First-principles data

CaAuAl2 (001) (No. 63), film thickness 14.0 Å by DFT-HSE06 → work function 4.14 eV
D022 TiAl3 (No. 139), bismuth substitutional on aluminum (site 2 of 2), 1-in-27 replacement by DFT-r2SCAN → unit-cell parameter a 3.849 Å, length of lattice vector c 8.618 Å, avg. dopant–NN distance (12 neighbors) 2.929 Å, relative change in mean atomic volume 1.971 %
ordered PbS0.2Te0.8 (No. 166) by HSEsol → calculated VBM–CBM gap 0.95 eV
Co2Pd5Ni4 (P2/m), Zn substituting for Co, 1 in 6 by DFT-PBEsol → DOS within ~0.4 eV of E_F 1.274 states/eV per atom, spin polarisation in the vicinity of the Fermi level -49.47 %, cell spin magnetic moment 20.36 μ_B, highest spin moment of any atom 1.900 μ_B
Mg4PtSi2 (R-3m) by DFT-PBEsol → bulk modulus 66 GPa
MgCd7SSe7 (No. 156), gallium substitutional on cadmium (site 6 of 7), 1-in-21 replacement by DFT-PBEsol → substitution energy E_sub 0.75 eV
YCuMnGe2 (I-4m2), neutral Cu vacancy, 25-atom cell by DFT-HSE06 → DOS within ~0.4 eV of E_F 0.306 states/eV per atom, spin polarisation in the vicinity of the Fermi level -33.19 %, cell spin magnetic moment 20.44 μ_B, highest spin moment of any atom 4.060 μ_B
Sr4IrO6 (No. 167), phosphorus substitutional on oxygen, 1-in-24 replacement by DFT-HSE06 (remark: doubtful) → calculated widest DOS gap near the Fermi level E_F 1.346 eV, calculated E_gap (HOMO-LUMO) 1.209 eV, cell spin magnetic moment 1 μ_B, highest spin moment of any atom 0.683 μ_B
NiBiTe (P3m1), (11-20) surface, 8.0 Å film by DFT-r2SCAN → surface energy 0.63 J m⁻²
Nb2CSe2 (R-3m) by rev-vdW-DF2 → bulk modulus 64 GPa
BiTaO4 (P-1), Ge substituting for Ta (site 1 of 2), 1 in 4 by DFT-HSE06 → calculated widest DOS gap near the Fermi level E_F 3.201 eV, calculated E_gap (HOMO-LUMO) 0.898 eV, cell spin magnetic moment 1 μ_B, highest spin moment of any atom 0.287 μ_B [experiment: undoped BiTaO4 (P-1): band gap 3.06 eV (powder, UV-vis diffuse reflectance)]
La2SnI2 (No. 164), neutral tin monovacancy, cell size N_atoms = 35 by DFT (LDA) → calculated widest DOS gap near the Fermi level E_F 0.304 eV, calculated E_gap (HOMO-LUMO) 0.000 eV